DFT results

According to DD-r2SCANH, WTe₂ in No. 160 has a computed bandgap energy of 1.36 eV. Experiment gives WTe2 (6-layer polytype, Pmn21) a band gap of 0.03 eV (film, doped, 2 layers, 10 K, ARPES).